First-principles data

When ZnSe (P4<sub>2</sub>/mnm, no. 136) is calculated with LAK, the mean atomic volume is 25 Å³ per atom. Experimentally, ZnSe (F-43m) has a volume of 22.76 Å³/atom (diffraction).
We ran SevenNet-0 (machine-learned potential) on bct Si (I4/mmm) and found that its mean atomic volume is 21 Å³ per atom. Experimentally, Si (Fd-3m) has a volume of 20.02 Å³/atom (300 K, diffraction).
We ran PBEsol on Ge3SiO8 (Pmmm) and found that its mean atomic volume is 9 Å³ per atom.
When Cs<sub>2</sub>SnCl<sub>5</sub>Br (I4mm, no. 107) is calculated with SCAN, the mean atomic volume is 32 Å³ per atom.
When ordered Cd<sub>0.5</sub>Hg<sub>0.5</sub>S<sub>0.25</sub>Te<sub>0.75</sub> (R3m, no. 160) is calculated with optB88-vdW, the mean atomic volume is 34 Å³ per atom.
We ran PBEsol on Be2MgCdSe4 (I-4) and found that its mean atomic volume is 21 Å³ per atom.
We ran r2SCAN on B2 CoFe ((110)-plane biaxial strain: -2.4%) and found that its mean atomic volume is 11 Å³ per atom. In the lab, unstrained CoFe (Pm-3m) shows a volume of 11.66 Å³/atom (diffraction).
When GaMoO4F (P4/nmm) (at 12 GPa) is calculated with PBEsol, the mean atomic volume is 12 Å³ per atom.